First-principles data

Formula	Symmetry	Case	Method	Remark	Result	lab value
W3Te4	No. 176	ε_[1-100] = -1.5%, uniaxial	r2SCAN meta-GGA	-	volume 24.3 Å³/atom	-
L12 MnPt3	Pm-3m	-	DFT-LDA	-	lowest optical phonon at the zone centre (negative if imaginary) 125.6 cm⁻¹	-
IrPt2Cu	Pmmm	-	rev-vdW-DF2+SOC	-	density of states within about 0.2 eV of the Fermi level 1.046 states/eV per atom	-
PbGe8C	No. 160	-	PET-OMAD-S (machine-learned potential)	without LO-TO splitting	highest zone-center phonon 602 cm-1	-
ThNBr	No. 129	-1% equibiaxial strain in (001)	r2SCAN meta-GGA	-	lowest optical phonon at the zone centre (negative if imaginary) 71.29 cm⁻¹	-
Al4SeS3	Cm	on the lattice of Ga4SeS3	M06-SX	-	theoretical smallest direct gap 2.008 eV	-
ZnSnSe3	No. 148	-	HISS	-	theoretical smallest direct gap 1.574 eV	-
Mg7Se2Te5	No. 160	-	PET-MAD-S 1.6 (machine-learned potential)	-	bulk modulus 38 GPa	-
R-Nb2O5	-	ε_[001] = -3%, uniaxial	DFT (PBEsol)	doubtful	lowest optical phonon at the zone centre (negative if imaginary) -75.89 cm⁻¹	-
MnCo3	No. 166	at the lattice parameters of RuCo3	HISS	-	magnetic moment 2.50 μB/atom	unstrained Co0.75Mn0.25 (alloy, Fm-3m): saturation moment per atom 0.5 μB (magnetisation)
MgCdRh2Ge	No. 8	-	HSE12s	-	theoretical band gap 0.00 eV	-
Zr2CoSi2	No. 12	ε_[010] = -0.8%, uniaxial	HISS	-	volume 15.5 Å³/atom	-
ScAgW2O8	No. 119	pressure: 7.5 GPa	DFT (PBEsol)	without LO-TO splitting	highest zone-center phonon 994 cm-1	-
ZnCuSn2P3Sb	No. 1	-	r2SCAN meta-GGA	-	volume 23.7 Å³/atom	-
trigonal Se	No. 152	-1% equibiaxial strain in (0001)	PBEsol on HSE06 bands with spin–orbit coupling	-	electron mobility at 300 K (mean over directions) 355.3 cm²/(V s); electron mobility at 300 K (in the strained plane, on average) 236.9 cm²/(V s); electron mobility at 300 K (normal to the strained plane) 592.3 cm²/(V s)	unstrained Se (P3121): electron mobility 2 cm²/(V s) (293 K)
BaMgTiSe4	No. 125	-	DD-r2SCANH	-	theoretical band gap 3.52 eV	-
MgPbC4N4S4	I-4	-	r2SCAN+rVV10+SOC	-	electron effective mass 1.86 m_e	-
TaHfMo2P4	Amm2	on the lattice of TaNbMo2P4	AM05	-	density of states within about 0.2 eV of the Fermi level 0.288 states/eV per atom	-
A15 V3Au	-	-	GW (G₀W₀@PBEsol)	-	density of states within about 0.2 eV of the Fermi level 1.666 states/eV per atom	-
FePdNi2B2	No. 42	-	r2SCAN meta-GGA	not the ground state	density of states within about 0.4 eV of the Fermi level 0.645 states/eV per atom; spin polarisation near the Fermi level -36.33 %; largest spin moment on one atom 2.754 μB	-
ScNiAl	No. 189	-	PET-OMat-S (machine-learned potential)	-	shear modulus (Hill average) 44.44 GPa; Young's modulus (Hill average) 116.9 GPa; elastic constant C11 161.8 GPa; elastic constant C12 71.19 GPa; elastic constant C13 91.97 GPa; elastic constant C33 121.1 GPa	-
rhombohedral Bi	-	+1.6% equibiaxial strain in (11-20)	r2SCAN meta-GGA	-	density of states within about 0.2 eV of the Fermi level 0.082 states/eV per atom; energy relative to the unstrained cell 2.845 meV/atom; mean in-plane stress, positive in tension 0.782 GPa	-
BaSrInAsO6	No. 216	-	DFT (PBEsol)	-	electron effective mass 0.15 m_e	-
Fr2LaInI6	No. 225	-	DD-RSH-CAM	-	theoretical band gap 3.83 eV	-